When BaSrI3 (#156) is calculated with hybrid DFT (HSE06), the calculated band gap is 0.80 eV. When Cs2MgSiTe4 (#121) is calculated with an optimally tuned hybrid with spin-orbit coupling, the calculated band gap is 2.62 eV. We ran DFT (r2SCAN) on Mn4FeAl8 (#71) (without spin polarization) and found that its calculated band gap is 0.00 eV. When KTlTeCl6 (#149) (start: HSE06) is calculated with GW (G0W0@HSE06), the calculated band gap is 4.16 eV. When Li2AgAs (#216) is calculated with r2SCAN+rVV10, the calculated band gap is 0.05 eV. When CaMgO2 (calcium magnesium oxide) (#166) is calculated with hybrid DFT (HSE06), the calculated band gap is 6.12 eV. When Cs3TaS4 (#217) is calculated with hybrid DFT (HSE06), the calculated band gap is 3.67 eV. When KCa2Cd2P3 (#166) is calculated with hybrid DFT (HSE06), the calculated band gap is 1.28 eV. When LiEuAlF6 (#216) is calculated with DFT (r2SCAN), the calculated band gap is 2.15 eV. When Ba2YBiO6 (#148) is calculated with hybrid DFT (HSE06), the calculated band gap is 3.80 eV. When AgHgSBr (#51) is calculated with HSE06+D3, the calculated band gap is 2.47 eV. When LiSbO3 (lithium antimonate) (#15) is calculated with hybrid DFT (HSE06), the calculated band gap is 4.66 eV. When CsSnBr3 (Pna21) is calculated with hybrid DFT (HSE06), the calculated band gap is 1.21 eV. When CsCuVF6 (#15) is calculated with r2SCAN+U, the calculated band gap is 0.72 eV. We ran r2SCANh on InAlP2 (#8) and found that its calculated band gap is 2.55 eV. Experiment gives Al0.5In0.5P (alloy, F-43m) a smallest direct gap of 2.69 eV (film, 5 K). We ran DD-r2SCANH with spin-orbit coupling on CsAs4O6Cl (P6/mmm) and found that its calculated band gap is 6.02 eV. We ran DD-r2SCANH with spin-orbit coupling on K2BiScTe4 (R-3m) and found that its calculated band gap is 1.03 eV. We ran hybrid DFT (HSE06) on Ca2LaF7 (I4/mmm) and found that its calculated band gap is 8.11 eV. When TlAgSe (P21/m) is calculated with hybrid DFT (HSE06), the calculated band gap is 0.83 eV. When CsGa(CN2)2 (#140) is calculated with hybrid DFT (HSE06), the calculated band gap is 4.35 eV. We ran DFT (r2SCAN) on BaPtSn (P213) and found that its calculated band gap is 0.00 eV. When Zn4CoO5 (#156) is calculated with r2SCAN+U, the calculated band gap is 0.97 eV. In the lab, Zn0.8Co0.2O (alloy, wurtzite, P63mc) shows a band gap of 3.17 eV (nanostructure, UV-Vis absorption). We ran r2SCANh on BaPa2O6 (P-3m1) and found that its calculated band gap is 4.53 eV. We ran hybrid DFT (HSE06) on CdAl2HfS6 (#164) and found that its calculated band gap is 0.71 eV. We ran GW (G0W0@r2SCAN) on BeP2O6 (P21/c) (start: r²SCAN) and found that its calculated band gap is 10.14 eV. When KN3 (potassium azide) (#58) is calculated with PBE0, the calculated band gap is 6.50 eV. When Sc2NiIn2Sn4 (Cmmm) is calculated with DFT (r2SCAN), the calculated band gap is 0.00 eV. When MgAl2P2 (#194) is calculated with hybrid DFT (HSE06), the calculated band gap is 0.26 eV. We ran hybrid DFT (HSE06) on Cs2SrSnI6 (#123) and found that its calculated band gap is 1.44 eV. When Cs2CuP (#63) is calculated with DFT (r2SCAN), the calculated band gap is 1.08 eV. When GeF2 (germanium difluoride) (#19) is calculated with DFT (r2SCAN), the calculated band gap is 4.51 eV. We ran hybrid DFT (HSE06) on CaBeZnAs2 (#156) and found that its calculated band gap is 1.28 eV.